Calculated properties

Task: estimate the r²SCAN+DMFT at 600 K with a fixed double counting, paramagnetic result for niobium chromium gallium carbide (Nb₁₂CrGa₅C₆) (space group Amm2).
Answer: gap in the paramagnetic DMFT spectral function 0.0 eV, DMFT local moment μ_loc (instantaneous) 3.01 Bohr magnetons and long-time local moment from DMFT 2.30 Bohr magnetons

Task: estimate the r2SCAN meta-GGA result for nickel niobium oxide (NiNbO₄) (space group C2/m).
Answer: mass density 4.96 g/cm³, decomposition energy (negative if stable) 61 meV per atom, crystal binding energy relative to isolated atoms 5.82 eV/atom and D(EF) 0.30 per eV per atom

Task: estimate the HSE06 hybrid DFT result for strontium metaphosphate (space group P2₁).
Answer: theoretical energy gap 7.74 eV
Experiment gives SrP2O6 (amorphous) an optical gap of 6.8 eV (VUV transmission edge).

Q: What does HSE06 hybrid DFT give for BeCN₂ (space group Cc)?
A: The theoretical energy gap is 1.93 eV.

Q: What does r2SCAN meta-GGA give for intermetallic SrTiCu (space group P4/nmm) (remark: the magnetic order is undecided)?
A: The maximum local moment m_max is 0.08 Bohr magnetons, the saturation magnetization is 0.03 T and the spin polarization ratio at the Fermi energy (absolute value) is 0.00 %.

Q: What does r2SCAN meta-GGA give for a Mn₂CrTeS₂(011) slab (space group Ibam)?
A: The IP is 5.20 eV.

Task: estimate the r2SCAN meta-GGA result for potassium strontium arsenide (KSrAs) (space group P4/nmm).
Answer: mass density 2.93 g/cm³, decomposition energy (negative if stable) 49 meV per atom and crystal binding energy relative to isolated atoms 2.80 eV/atom

Q: What does r²SCAN+U give for CoFeSc₂GaO₇ (space group Pmma)?
A: The cell volume per atom is 11.3 A^3/atom.

Task: estimate the r2SCAN meta-GGA result for gallium iridium oxide (Ga₂IrO₆) (space group P312).
Answer: decomposition energy (negative if stable) 124 meV per atom

Q: What does DFT (PBEsol) give for Sc6Ga2O (space group Fm-3m)?
A: The mass density is 4.35 g/cm³, the decomposition energy (negative if stable) is 44 meV per atom and the D(EF) is 0.83 per eV per atom.

Task: estimate the r²SCAN+U result for lithium iron fluoride (Li₂FeF₄) (space group Pbam).
Answer: formation energy -2.88 eV/atom

Task: estimate the r2SCAN meta-GGA result for MnAs₂O₄ (space group P4₂/mbc).
Answer: formation energy -1.48 eV/atom

Q: What does r2SCAN meta-GGA give for intermetallic ScIr₂ (space group P6₃/mmc)?
A: The formation energy is -0.83 eV/atom.
In experiments on ScIr2 (Fd-3m), the formation enthalpy is -199 kJ/mol, or -0.687 eV per atom (by direct synthesis calorimetry).

Q: What does optB86b-vdW give for Be2PdBr4Cl2 (space group C2/m)?
A: The net magnetization is 0.00 μB per atom.

Task: estimate the r2SCAN meta-GGA result for Mo6AgC (space group P4/nmm).
Answer: cell volume per atom 14.7 A^3/atom

Task: estimate the r²SCAN+rVV10 result for Co3TiS5 (space group P-3m1).
Answer: formation energy -0.83 eV/atom

Task: estimate the r2SCAN meta-GGA result for sodium molybdenum nitride (Na₃MoN₃) (space group C2/m).
Answer: theoretical energy gap 1.60 eV

Task: estimate the r²SCAN+rVV10 result for ordered BeTe₀.₅Se₀.₅ (space group P4/nmm).
Answer: formation energy -0.51 eV/atom

Task: estimate the r2SCAN meta-GGA result for Sr4HfTiO8 (space group C2/m).
Answer: mass density 5.81 g/cm³ and crystal binding energy relative to isolated atoms 6.31 eV/atom

Task: estimate the r²SCAN+U result for barium copper oxide (BaCu₂O₃) (space group Pnma).
Answer: net magnetization 0.00 μB per atom

Task: estimate the the learned potential PET-MAD, at its own relaxed structure and not DFT's result for Bi2Zn4Te7 (space group P3m1).
Answer: volume V after geometry optimisation with a machine-learned force field 31.32 A^3/atom, MLFF-predicted E_form after MLFF relaxation -0.448 eV/atom and energy relative to competing phases from a machine-learning potential at its own optimized geometries 29 meV per atom

Q: What does r2SCAN meta-GGA give for Sr₂IrSiSe₆ (space group P2₁)?
A: The cell volume per atom is 26.4 A^3/atom.

Task: estimate the r2SCAN meta-GGA result for intermetallic Ca₃Ru (space group R-3m) (remark: the magnetic order is undecided).
Answer: maximum local moment m_max 0.05 Bohr magnetons, saturation magnetization 0.00 T and spin polarization ratio at the Fermi energy (absolute value) 2 %

Task: estimate the rev-vdW-DF2 result for K2Sn2Se3 (space group Pmmn).
Answer: theoretical energy gap 1.24 eV